DFT results

Boltzmann equation in r2SCAN+rVV10 predicts that CuCdBeAlTe4 [I-4] (temperature: 300) has an average κ_lat (r2SCAN+vdW, 300 K) of 7.5 W/m·K, a smallest eigenvalue of the κ_L tensor at 300 K (r2SCAN-BTE) of 7.07 W/m·K, a ratio of κ_L in the most conductive direction to that in the least conductive at 300 K (Boltzmann transport, r²SCAN) of 1.10, an average phonon broadening relative to mode frequency at 300 K from the BTE with the r2SCAN functional of 0.99 % and a relative coherence contribution to the lattice thermal conductivity at 300 K (BTE, r2SCAN) of 0.73 %.
r2SCAN+rVV10 predicts that Cs3RbTe3S3 [P1] has a mean atomic volume of 37.1 Å3/atom.
DFT (r2SCAN) gives TlAg3S2 [P-3m1] a bulk modulus K of 18 GPa.
DFT (r2SCAN) predicts that ZrB12 [Fm-3m] has a heat of formation of -0.23 eV per atom.
hybrid DFT (HSE06) predicts that HgTiO3 [R-3c] has a theoretical bandgap of 2.79 eV.
r2SCAN+U gives Ba6Sr4Mg2Ga2OsTa2W3O30 [Immm] a mean atomic volume of 12.9 Å3/atom.
r2SCAN, quasi-harmonic to first order predicts that HfZr2N4 [Fd-3m] has a mean linear thermal expansion coefficient at 300 K from r2SCAN of 6.1 ppm/°C, an average linear thermal expansion coefficient from 300 to 1000 K calculated with r2SCAN of 7.2 ppm/°C, a mode-averaged Grüneisen parameter at 300 K calculated with the r²SCAN functional of 1.71 and a r2SCAN thermal pressure coefficient at 300 K of 4.01 MPa/K.
Boltzmann equation in r2SCAN+rVV10 gives MgZn3N2I2 [Pbca] (temperature: 300) a mean phonon Γ/ω (r2SCAN+vdW, 300 K) of 7.6 % and a wave-like tunneling fraction of the lattice thermal conductivity at 300 K from r2SCAN with van der Waals corrections of 54 %.
Experimentally, SrTeO3 (C2) has a volume of 17.89 Å³/atom (295 K, diffraction). DFT (r2SCAN) predicts that SrTeO3 [P21/c] (NM calculation) has a mean atomic volume of 17.1 Å3/atom.
DFT-PBEsol predicts that ReB(10-10) [P-6m2] has a surface energy of 3.42 J/m2.
DD-r2SCANH with spin-orbit coupling gives Ba(IO3)2·H2O [C2/c] a theoretical bandgap of 6.54 eV.
r2SCAN+rVV10 gives Ag2HgSnTe2Se2 [C2] a heat of formation of -0.20 eV per atom.
r2SCAN+rVV10 predicts that Ag2ZnSnTeS3(20-1) [Cm] (remark: may be polar) has a surface energy of 0.54 J/m2.
DFT (r2SCAN) gives Ti4SiN3 [R-3m] a shear modulus of 149 GPa and a Young's modulus (Y) of 368 GPa.
r2SCAN+rVV10 predicts that CaPb4Se5 [R-3m] has a heat of formation of -0.99 eV per atom.
G0W0 with the Bethe-Salpeter equation (from r2SCAN) predicts that ZrOS [P213] (remark: estimated for the indirect exciton, with the direct one at 4.15 eV) has a theoretical optical energy gap from BSE on top of G0W0 of 3.46 eV.